Simulation summary

| Crystal | Space group | Method | Smallest direct gap from eigenvalue self-consistent GW0 [eV] | experimental value |
|---|---|---|---|---|
| GaAl2N3 | Cmc21, orthorhombic | evGW0 from r2SCAN | 5.55 | GaAl2N3 (alloy, P63mc): band gap = 4.87 eV (film, optical transmittance and reflectance) |